DFT results

| crystal | symmetry | case | theory | remark | result | measured |
|---|---|---|---|---|---|---|
| Ba3S6Ti2 | I4/mmm | +1% (001) biaxial strain | DFT (PBEsol) | - | relative change in the (001) interplanar spacing -0.595 % | - |
| AlAs5Ga2In2 | Imm2 | - | r2SCAN meta-GGA | - | direction-averaged hole mass mh (harmonic mean) 0.348 m_0 | - |
| nickel disilicide (NiSi2) | Pnnm | - | r²SCAN+rVV10 | - | mean atomic volume 13 A^3/atom | NiSi2 (Fm-3m): volume = 13.17 Å³/atom (diffraction) |
| Hf4AuSnN2 | P-6m2 | - | DFT (PBEsol) | - | elastic stiffness coefficient c33 299.7 GPa; elastic stiffness coefficient c44 100.2 GPa; Poisson's ratio from the Hill-averaged bulk and shear moduli 0.286; polycrystalline P-wave velocity 4.632 km/s; polycrystalline shear wave velocity 2.536 km/s; Debye temperature from elastic constants 334.8 K | - |
| TiSi | P63/mmc | - | HSE06 hybrid DFT | - | electronic DOS in a window of about ±0.2 eV centered on the Fermi energy 0.411 states/eV per atom; average Fermi velocity 6.673 10⁵ m/s | - |
| AuCuRb2S2 | C2/m | - | r2SCAN meta-GGA | doubtful | direction-averaged hole mass mh (harmonic mean) 0.478 m_0 | - |
| Ba2HfO6Sc | Fm-3m | - | SevenNet-l3i5 (machine-learned potential) | - | mean atomic volume 15 A^3/atom | - |
| IIn3STe | P3m1 | - | DFT (PBEsol) | - | electronic DOS in a window of about ±0.2 eV centered on the Fermi energy 0.296 states/eV per atom; Hill shear modulus 9.22 GPa; VRH Young's modulus 25.40 GPa; elastic stiffness coefficient c11 46.98 GPa; elastic stiffness coefficient c12 27.81 GPa; elastic stiffness coefficient c13 30.18 GPa | - |
| Mg3Sc2O6 | R3m | - | DSH | - | calculated minimum direct band gap 6.438 eV | - |
| CrTa2Ti2 | P-1 | - | r2SCAN meta-GGA | - | mean atomic volume 16 A^3/atom | - |
| HfS4Se2Sn2 | P-3m1 | - | optB88-vdW | - | mean atomic volume 24 A^3/atom | - |
| AsIn2N | P3m1 | -1.5% (10-10) biaxial strain | DFT (PBEsol) | - | λ 0.332; electron mean free path at 300 K 8.260 nm | - |
| ZrTiS6 | Pm | - | r²SCAN+D3(BJ) | without LO-TO splitting | highest Γ-point phonon frequency 576 cm⁻¹ | - |
| TaWCo4 | Cmmm | - | r2SCAN meta-GGA | doubtful: it relaxed to a cell whose proportions differ from the given one's by over 8% | mean atomic volume 13 A^3/atom | - |
| MoNb | Fd-3m | in the unit cell of VMo | HSE03 | - | electronic DOS in a window of about ±0.2 eV centered on the Fermi energy 0.501 states/eV per atom; average Fermi velocity 9.827 10⁵ m/s | - |
| GeNb4V | Amm2 | - | OFR2 | doubtful: it includes the strain energy of another functional's geometry | formation energy per atom -0.1 eV atom⁻¹ | - |